DFT results

According to PBEsol, SnTiO3 [P2_1/m] has a long-wavelength refractive index (mean over directions) of 2.485.
According to r²SCAN, BaScTe2F [P4/mmm] has a formation energy of -2.42 eV per atom.
According to MACE-MPA-0 (machine-learned potential), MgZn4Te5 [I-4m2] has a shear modulus (Hill average) of 18.20 GPa, a Young's modulus (Hill average) of 47.93 GPa, an elastic constant C11 of 73.28 GPa, an elastic constant C12 of 20.55 GPa, an elastic constant C13 of 36.32 GPa and an elastic constant C33 of 59.91 GPa.
According to r2SCAN+SOC, WSiC2 [R3m] has a formation energy of 0.25 eV per atom.
According to r2SCAN+D3(BJ), MgZnO2 [P-3m1] (under uniaxial strain of -0.5% in the [0001] direction) has a calculated smallest direct gap of 2.618 eV. Experimentally, MgZnO2 (alloy, P63mc) has a band gap of 4.5 eV (film).
According to PBEsol, Cd3Mg2S3Se2 [R3m] has an elastic Debye temperature of 226.2 K.
At the PBEsol level, RbNa2NbO4 [I-42m] (remark: without LO-TO splitting) shows a highest zone-center phonon frequency of 798 cm⁻¹.
At the HSE06 level, BaAuIn3 [I4mm] (+1% biaxial strain in the (110) plane) (remark: without LO-TO splitting) shows a highest zone-center phonon frequency of 141 cm⁻¹.
According to SevenNet-0 (machine-learned potential), Cs2PdClBr3 [Amm2] has a lowest optical phonon at the zone centre (negative if imaginary) of 37.35 cm⁻¹.
At the HSE06 level, PtCuPS2 [Cmc2_1] shows a formation energy of -0.56 eV per atom.
According to PBEsol, AgZnGaS3 [Cm] has an elastic Debye temperature of 292.3 K.
At the r²SCAN level, Gd3GaO6 [Cm] shows a mean electron effective mass of 0.43 electron masses.